Simulation summary

When rhombohedral BaTiO3 in R3m is calculated with GGA-PBE, the computed band gap Eg is 2.62 eV. Experimentally, BaTiO3 (P4mm) has a band gap of 3.1 eV (powder, diffuse reflectance). We ran GGA-PBEsol on hafnium germanate in P4̄m2, No. 115 (on the lattice of HfZrO4) (remark: doubtful: the gap is so narrow that the bands may be crossed or inverted) and found that its computed band gap Eg is 0.11 eV. We ran GGA-PBE on Bi₂Se in P3̄m1, No. 164 and found that its computed band gap Eg is 0.00 eV. We ran revPBE on Ta₃Zr₂ in R3̄m, No. 166 and found that its computed band gap Eg is 0.00 eV. We ran GGA-PBE on ordered Ti₀.₅Zr₀.₅O₂ in P4̄m2, No. 115 and found that its computed band gap Eg is 2.37 eV. As measured, Ti0.5Zr0.5O2 (alloy, Pbcn) has a band gap of 3.65 eV (diffuse reflectance at room temperature). We ran r²SCAN on NbAlPbLaO₆ in F4̄3m, No. 216 (+1% biaxial strain in the (111) plane) and found that its computed band gap Eg is 0.00 eV. We ran r²SCAN on GeSiC in P3m1, No. 156 and found that its computed band gap Eg is 0.00 eV. When MgAs₂O₆ in P4̄2₁m, No. 113 is calculated with PBE0@PBE, the computed band gap Eg is 2.49 eV. When 4H-SiC in P63mc (+0.75% biaxial strain in the (0001) plane) is calculated with HSE06@PBE, the computed band gap Eg is 3.20 eV. In experiments on unstrained SiC (4-layer polytype, P63mc), the band gap is 3.27 eV (optical). We ran HSE06@PBE on zinc-blende aluminium arsenide (-3% biaxial strain in the (001) plane, other dimensions held) and found that its computed band gap Eg is 1.95 eV. When unstrained AlAs (F-43m) is measured, the band gap is 2.2 eV (298 K). When CdAu₂SiS₄ in I4̄2m, No. 121 (at 4 GPa) is calculated with rev-vdW-DF2, the computed band gap Eg is 0.21 eV. We ran r²SCAN on ZrNbO₄ in P4̄m2, No. 115 (-1.2% biaxial strain in the (001) plane) and found that its computed band gap Eg is 0.00 eV. When a free-standing 2D crystal of Mo₂WS₄TeSe is calculated with PBE0@PBE, the computed band gap Eg is 2.92 eV. We ran PW91 on Hf₂PbCaO₆ in P4/mmm, No. 123 and found that its computed band gap Eg is 3.07 eV. When LuLaH₆ in R3̄m, No. 166 (on the lattice of LaCeH6) is calculated with GGA-PBE, the computed band gap Eg is 0.00 eV. We ran vdW-DF-cx on WMoN2 in P63/mmc (+1.5% biaxial strain in the (0001) plane) and found that its computed band gap Eg is 0.00 eV.